Computed values

## cubic Ba4Au3Ge20 (Pm-3n, no. 223)
HSE06+D3 results
formation energy: -0.4 eV atom⁻¹

## antifluorite Mg2Sn
r²SCAN+rVV10 results
formation energy: -0.3 eV atom⁻¹
experiment: formation enthalpy -0.265 eV/atom (298 K)

## trigonal Cs3Bi2I6Cl3 (P-3m1, no. 164)
SCAN results
formation energy: -1.2 eV atom⁻¹

## spinel CdIn2S4
optB88-vdW results
formation energy: -0.7 eV atom⁻¹

## cubic AlP
BEEF-vdW, with its ensemble's spread results
formation energy: -0.7 eV atom⁻¹
experiment: formation enthalpy -164.5 kJ/mol (298 K, relative to white phosphorus)

## alpha-Nb2C (Pnma, no. 62)
revPBE+D3 results
formation energy: -0.5 eV atom⁻¹
experiment: Nb2C (phase not stated): formation enthalpy -45.4 kcal/mol (298 K)

## cubic NdB6 (Pm-3m, no. 221)
rev-vdW-DF2 results
formation energy: -0.5 eV atom⁻¹
experiment: formation enthalpy -327 kJ/mol, or -0.484 eV per atom (at 298 K)

## trigonal Pb5Ge3O11 (P3, no. 143)
PBE+D3 results
formation energy: -1.4 eV atom⁻¹

## wolframite-type NiWO4
vdW-DF2 results
formation energy: -2.0 eV atom⁻¹
experiment: formation enthalpy -1127 kJ/mol, or -1.947 eV/atom

## orthorhombic Na2SiO3 (Cmc21, no. 36)
PBE results
formation energy: -2.3 eV atom⁻¹
experiment: formation enthalpy -363 kcal/mol, or -2.62 eV/atom (298 K)

## rock-salt ZrC (Fm-3m, no. 225)
HSE06+D3 results
formation energy: -1.1 eV atom⁻¹
experiment: formation enthalpy -44.1 kcal/mol (298 K)

## KTaO3 (Pm-3m)
vdW-DF2 results
formation energy: -3.0 eV atom⁻¹
experiment: formation enthalpy -1408 kJ/mol (perovskite, powder, calorimetry)

## tetragonal BaCuSF (P4/nmm, no. 129)
revPBE+D3 results
formation energy: -2.1 eV atom⁻¹

## rock-salt CrN (Fm-3m)
r²SCAN+D4 results
formation energy: -0.9 eV atom⁻¹
experiment: formation enthalpy -117 kJ/mol (298 K)

## cubic PbF2 (Fm-3m, no. 225)
r²SCAN+rVV10 results
formation energy: -2.6 eV atom⁻¹
experiment: formation enthalpy -675.99 kJ/mol, or -2.3354 eV/atom (β, 298.15 K)

## CdI2-type MgI2
HSE06 results
formation energy: -1.2 eV atom⁻¹
experiment: formation enthalpy -364 kJ/mol, or -1.258 eV/atom (298 K)

## tetragonal Th3Si2 (P4/mbm, no. 127)
BEEF-vdW results
formation energy: -0.7 eV atom⁻¹
experiment: formation enthalpy -284.9 kJ/mol (tetragonal, 298 K)

## MnBr2 (P-3m1)
r²SCAN0 results
formation energy: -1.5 eV atom⁻¹
experiment: formation enthalpy -385.8 kJ/mol

## orthorhombic PdSe2 (Pbca, no. 61)
r²SCAN+rVV10 results
formation energy: -0.3 eV atom⁻¹

## zinc-blende CdS (F-43m)
r2SCAN results
formation energy: -0.8 eV atom⁻¹
experiment: formation enthalpy -147.6 kJ/mol, or -0.7651 eV/atom (powder, 298 K, oxide melt drop solution calorimetry)

## orthorhombic In4Te3 (Pnnm, no. 58)
PBEsol results
formation energy: -0.2 eV atom⁻¹
experiment: formation enthalpy -235.5 kJ/mol (powder, 298.15 K, bomb calorimetry of the reaction with Te to InTe)

## chalcopyrite ZnGeAs2
revTPSS results
formation energy: -0.1 eV atom⁻¹
experiment: formation enthalpy -73.2 kJ/mol

## orthorhombic BaSO4 (Pnma, no. 62)
RPBE results
formation energy: -2.1 eV atom⁻¹
experiment: formation enthalpy -1473.2 kJ/mol (298 K)

## antifluorite Rb2O
LAK results
formation energy: -1.1 eV atom⁻¹
experiment: formation enthalpy -339 kJ/mol, or -1.171 eV/atom (298 K)